With DFT (PBE), we obtain for the (11-20) surface plane of zinc tin nitride [R3m, no. 160] (3.4 Å thin film) an E_vac − E_CBM of 4.5 eV.
With hybrid DFT (HSE06), we obtain for the (11-20) surface of wurtzite AlP [P63mc] (5.8 Å film) an E_vac − E_CBM of 4.3 eV.
Calculations on the (11-20) surface of CuPt-ordered InGaSb2 [R3m] (8.9 Å film) with DFT (PBEsol) yield an E_vac − E_CBM of 4.0 eV.
Experiment gives the (110) surface of GaP (F-43m) an electron affinity of 3.74 eV ((110) face, photoemission ionisation energy less the band gap). Calculations on the (110) surface of zinc-blende GaP [F-43m] (7.8 Å film) with DFT (PBE) yield an E_vac − E_CBM of 4.1 eV.
With r2SCAN+rVV10, we obtain for a 2D sheet of 3R-tungsten disulfide (4-layer slab) (remark: doubtful) an E_vac − E_CBM of 4.0 eV.
Calculations on the (100) surface plane of Cd2ZnSSe2 [I-4m2, no. 119] (6.3 Å thin film) with DFT (LDA) yield an E_vac − E_CBM of 4.2 eV.
With hybrid DFT (HSE06), we obtain for the (010) surface plane of InAlO3 [Cc, no. 9] (6.1 Å thin film) an E_vac − E_CBM of 3.9 eV.
With DFT (PBEsol), we obtain for the (010) surface of Zn2SSe [Cm] (9.7 Å film) an E_vac − E_CBM of 3.7 eV.